DFT results

InSn [P63/mmc], -1% isotropic strain within the (11-20) plane
functional: PBEsol
lattice constant a: 4.382 Å
lattice constant c: 6.655 Å
density: 6.920 g/cm³
mean distance to the nearest neighbour: 3.041 Å
shortest distance from Sn to its first shell of neighbours: 3.041 Å
longest distance from Sn to its first shell of neighbours: 3.042 Å

NaLaZr2O6 [I-42m], +1.5% isotropic strain within the (001) plane
functional: PBE
hole mass (harmonic mean over directions): 1.341 m_e
energy relative to the unstrained cell: 4.731 meV/atom
mean in-plane stress, positive in tension: 3.843 GPa

HfTiO4 [P-4m2]
functional: PBEsol
volume: 10.3 Å³/atom

Fe7Co5Ni2 [Cmmm]
functional: PET-OMat-S (machine-learned potential)
remark: without LO-TO splitting
highest zone-center phonon frequency: 290 cm-1

rhombohedral BiAlO3 [R3c]
functional: SevenNet-0 (machine-learned potential)
volume: 11.3 Å³/atom

TiTa2NbC4 [Cmmm]
functional: MACE-MPA-0 (machine-learned potential)
volume: 11.0 Å³/atom

YIn2AlN4 [I4/mmm], under 8 GPa pressure
functional: r²SCAN
calculated smallest direct gap: 1.453 eV

β-PdCu
functional: PBEsol
volume: 13.0 Å³/atom
observed: volume 13.34 Å³/atom (diffraction)

AlIn2GaN4 [Cm], +2.25% [010]/[100] shear strain
functional: PBE
mean distance to the nearest neighbour: 1.991 Å
shortest distance from Al to its first shell of neighbours: 1.887 Å
longest distance from Al to its first shell of neighbours: 1.997 Å

NbZrO4 [P-4m2]
functional: SCAN
density of states within about 0.2 eV of the Fermi level: 0.650 states/eV per atom

HfZrSn2S8 [Pm], +1% isotropic strain within the (001) plane
functional: PET-OMAD-S+D3(BJ) (machine-learned potential)
volume: 21.1 Å³/atom

SrTiO3 [Amm2], -3% uniaxial strain along [001]
functional: rigid-ion Morse (force field)
volume: 11.9 Å³/atom
observed: unstrained SrTiO3 (Pm-3m): volume 11.91 Å³/atom (diffraction)

Mg3SnO4 [Cmmm]
functional: PBE+D3(BJ)
calculated band gap: 0.63 eV

InS, sheet
functional: LDA
ionization energy: 6.55 eV

VTe2, isolated sheet
functional: LDA
net magnetic moment: 0.17 μB/atom

Mg3Sb2P4 [P-43m], +3.6% isotropic strain within the (001) plane
functional: PBEsol
density of states within about 0.2 eV of the Fermi level: 0.215 states/eV per atom
mean in-plane stress, positive in tension: 2.244 GPa